First-principles data

Compound & Symmetry & Method & Mean atomic volume [Å3/atom] & measured \\
\hline
Nb6AsPS12 & Pm & PET-MAD-S 1.6 (machine-learned potential) & 18.7 & - \\
LuCu$_{2}$Si$_{2}$ (lutetium copper silicide) & I4/mmm & r²SCAN & 15.0 & - \\
intermetallic Ag$_{5}$Cu$_{3}$ & R$\bar{3}$m & BEEF-vdW & 16.4 & - \\
intermetallic ErV$_{2}$Ga$_{4}$ & I4/mmm & GGA-PBEsol & 15.7 & volume = 16.22 Å³/atom (diffraction) \\
ordered In$_{0.5}$Ga$_{0.5}$F$_{3}$ & R$\bar{3}$ & PET-MAD-S 1.6 (machine-learned potential) & 12.9 & - \\
PbSnSeTe & P2/m & GGA-PBEsol & 30.0 & - \\
Sr2Zn4SnSi3 & P-4m2 & GGA-PBEsol & 19.9 & - \\
intermetallic Ti$_{8}$AgAuGa$_{6}$ & I4/mmm & GGA-PBEsol & 15.4 & - \\
Sn3SeTe2 & P-3m1 & GGA-PBEsol & 29.4 & - \\
InSeS & Cm & LDA & 23.2 & - \\
V2O5 & P-1 & PET-OMAD-S (machine-learned potential) & 12.8 & V2O5 (Pmmn): volume = 12.65 Å³/atom (diffraction) \\
W3Mo4 & C2/m & r²SCAN & 15.8 & - \\